| Crystal | Symmetry | System | Functional | Remark | Highest phonon wavenumber at q = 0 (without LO–TO splitting) [cm-1] | measured |
|---|---|---|---|---|---|---|
| YAuOS | No. 156 | - | PBEsol | without LO-TO splitting | 487 | - |
| Ca3In3CdPb | R-3m | - | MACE-MPA-0 (machine-learned potential) | without LO-TO splitting | 198 | - |
| zinc blende ZnS | - | -1% equibiaxial strain in (111) | Stillinger-Weber (force field) | without LO-TO splitting | 479 | unstrained ZnS (F-43m): highest zone-centre phonon 277 cm⁻¹ (Raman scattering at room temperature) |
| beta-quartz SiO<sub>2</sub> | - | +4.5% equibiaxial strain in (0001) | non-SCC DFTB (tight binding) | without LO-TO splitting | 1166 | unstrained SiO2 (P42/mnm): highest zone-centre phonon 966.2 cm⁻¹ (Raman) |
| Sn<sub>2</sub>NCl | No. 115 | - | LDA | without LO-TO splitting | 449 | - |
| Na<sub>2</sub>YTe<sub>2</sub>F | No. 65 | - | PBEsol | without LO-TO splitting | 332 | - |
| Ag<sub>2</sub>GaAlS<sub>4</sub> | No. 82 | - | MACE-MPA-0 (machine-learned potential) | without LO-TO splitting | 407 | - |
| WC-type NbN | No. 187 | +1% (0001) biaxial strain, out-of-plane dimension fixed | PET-MAD-S 1.6 (machine-learned potential) | without LO-TO splitting | 503 | - |
| Li<sub>2</sub>CaMn<sub>3</sub>O<sub>8</sub> | No. 166 | - | SevenNet-l3i5 (machine-learned potential) | without LO-TO splitting | 606 | - |
| CuPt-ordered GaAlAs<sub>2</sub> | - | at 2 GPa | GFN1-xTB (tight binding) | without LO-TO splitting | 342 | - |
| Ta<sub>2</sub>O<sub>5</sub> | No. 65 | +0.75% equibiaxial strain in (001) | PET-MAD-S 1.6 (machine-learned potential) | without LO-TO splitting | 789 | - |
| Pb<sub>2</sub>SnCd<sub>2</sub>S<sub>5</sub> | No. 160 | - | PET-MAD-S 1.6 (machine-learned potential) | without LO-TO splitting | 258 | - |
| Cs<sub>3</sub>RbPt<sub>2</sub>Cl<sub>12</sub> | No. 115 | shear strain of +2.25% between the [001] and [100] directions | PBE | without LO-TO splitting | 318 | - |
| WMoSe<sub>4</sub> | - | two-dimensional structure | PBE | without LO-TO splitting | 333 | - |
| NaGdGa6 | P4/mmm | - | MACE-MPA-0 (machine-learned potential) | without LO-TO splitting | 229 | - |
| La2Sc2N3F3 | Pm | - | SevenNet-l3i5+D3(BJ) (machine-learned potential) | without LO-TO splitting | 663 | - |
| Ge<sub>3</sub>Sn<sub>3</sub>N<sub>8</sub> | No. 6 | - | PET-OMat-S (machine-learned potential) | without LO-TO splitting | 828 | - |
| CsAlSe<sub>2</sub> | No. 227 | - | MACE-MPA-0 (machine-learned potential) | without LO-TO splitting | 334 | - |
| Ag<sub>5</sub>CuSn<sub>2</sub> | No. 6 | - | PET-OMat-S (machine-learned potential) | without LO-TO splitting | 147 | - |
| ZrN | No. 194 | -1% [0001] uniaxial strain | PBEsol | without LO-TO splitting | 472 | - |
| TaNbC | P3m1 | - | SevenNet-l3i5 (machine-learned potential) | without LO-TO splitting | 654 | - |
| LaLuO<sub>3</sub> | No. 156 | - | PBEsol | without LO-TO splitting | 517 | - |
| rock salt SnAs | No. 225 | - | PBE | without LO-TO splitting | 81 | - |
| B<sub>2</sub>NP | No. 156 | - | PET-OMAD-S (machine-learned potential) | without LO-TO splitting | 964 | - |
| rhombohedral CrCl<sub>3</sub> | No. 148 | - | rVV10 | without LO-TO splitting | 351 | - |
| SnMoS4 | P-6m2 | - | r²SCAN+rVV10 | without LO-TO splitting | 433 | - |
| wurtzite InP | No. 186 | - | SevenNet-0 (machine-learned potential) | without LO-TO splitting | 313 | InP (F-43m): highest zone-centre phonon 304 cm⁻¹ (at room temperature, by Raman scattering, on a single crystal) |
| Ga<sub>2</sub>TeSe | No. 187 | -1.6% [1-100] uniaxial strain | PBE+D3(BJ) | without LO-TO splitting | 294 | - |
| SiSn | C2/c | -0.5% biaxial strain in the (001) plane | PBE | without LO-TO splitting | 460 | - |
| Al<sub>4</sub>PAs<sub>2</sub>Sb | No. 25 | at the lattice parameters of Ga<sub>4</sub>PAs<sub>2</sub>Sb | GFN1-xTB (tight binding) | without LO-TO splitting | 342 | - |
| zinc-blende InSb | F-43m | - | PBE | without LO-TO splitting | 165 | highest zone-centre phonon 184.8 cm⁻¹ |
| CaSrSn<sub>2</sub>O<sub>6</sub> | No. 38 | - | MACE-MPA-0+D3(BJ) (machine-learned potential) | without LO-TO splitting | 764 | - |